According to PBEsol, B2 NiAl (Pm-3m) has a volume per atom of 11.8 Å³/atom. When NiAl (Pm-3m) is measured, the volume is 11.96 Å³/atom (diffraction).
At the PET-MAD-S 1.6 (machine-learned potential) level, Li2Pt5Zn5 (Cmm2) (-1.5% biaxial strain in the (001) plane) shows a volume per atom of 16.3 Å³/atom.
According to rigid-ion Morse (force field), cubic perovskite CaSnO₃ has a volume per atom of 12.9 Å³/atom. Experimentally, it has a volume of 12.28 Å³/atom (diffraction).
At the PBEsol level, cubic PbHfO₃ (Pm3̄m, cubic) (initialized in Pm-3m symmetry) shows a volume per atom of 13.9 Å³/atom. Experimentally, PbHfO3 (Pbam) has a volume of 14.12 Å³/atom (diffraction).
At the r2SCAN level, Sn (Pm-3m) shows a volume per atom of 28.6 Å³/atom. As measured, Sn (I41/amd) has a volume of 27.05 Å³/atom (diffraction).
According to LDA, BIn₂N₃ (P3m1, trigonal) has a volume per atom of 12.1 Å³/atom.
At the PBE level, Na2TaNbO6 (R3) shows a volume per atom of 12.2 Å³/atom.
According to MACE-MPA-0 (machine-learned potential), ordered Ba₀.₅Ca₀.₅Hf₀.₅Zr₀.₅O₃ (I4̄, tetragonal) (under biaxial strain of +1% in the (100) plane) has a volume per atom of 14.4 Å³/atom.
At the RPBE level, ordered Mg₀.₅Zn₀.₅Br₂ (Cmmm, orthorhombic) shows a volume per atom of 29.9 Å³/atom.
According to PBE+D3(BJ), InBPSb (R3m, rhombohedral) has a volume per atom of 22.0 Å³/atom.
At the PET-OMAD-S (machine-learned potential) level, GaNbCGe (R3m) shows a volume per atom of 16.9 Å³/atom.
According to PET-OMat-S (machine-learned potential), InGa₂As₂Sb (Imm2, orthorhombic) has a volume per atom of 27.7 Å³/atom.
According to MACE-MPA-0 (machine-learned potential), TaWN₂ (Pmm2, orthorhombic) (under biaxial strain of -1.5% in the (001) plane) has a volume per atom of 10.2 Å³/atom.
At the PBEsol level, MoNi (P4/mmm, tetragonal) (under biaxial strain of +0.8% in the (001) plane) shows a volume per atom of 12.8 Å³/atom.
At the PET-OMat-S (machine-learned potential) level, InNbO2Te2 (P21) (+1% uniaxial strain along [001]) shows a volume per atom of 23.1 Å³/atom.
At the PET-OMAD-S (machine-learned potential) level, chalcopyrite In₀.₅Ga₀.₅P (under biaxial strain of +3% in the (001) plane) shows a volume per atom of 23.2 Å³/atom.
At the PBE level, Ba₄InNbO₈ (C2/m, monoclinic) (P = 6 GPa) shows a volume per atom of 16.1 Å³/atom.
According to PBE, C (R3̄, rhombohedral) (P = 2.5 GPa) has a volume per atom of 5.6 Å³/atom. Experimentally, C (Fd-3m) at ambient pressure has a volume of 5.67 Å³/atom (323 K, diffraction).
At the r2SCAN level, Ba3GaPO7 (P63mc) shows a volume per atom of 18.0 Å³/atom.
At the PBE level, CsCl-type RuSi (Pm3̄m, cubic) (under biaxial strain of -1% in the (001) plane) shows a volume per atom of 12.5 Å³/atom.
According to PBEsol, Si₂CGe (P3m1, trigonal) (ε_[112̄0] = +2.4%, uniaxial) has a volume per atom of 15.2 Å³/atom.
At the SevenNet-l3i5 (machine-learned potential) level, TaMo2N3 (P-3m1) shows a volume per atom of 10.7 Å³/atom.
According to LDA, Zr6Al2CO (C2/m) (+2.4% biaxial strain in the (001) plane) has a volume per atom of 17.3 Å³/atom.
According to MACE-MPA-0 (machine-learned potential), YSc2N3 (P-3m1) (-4.5% biaxial strain in the (0001) plane) has a volume per atom of 11.7 Å³/atom.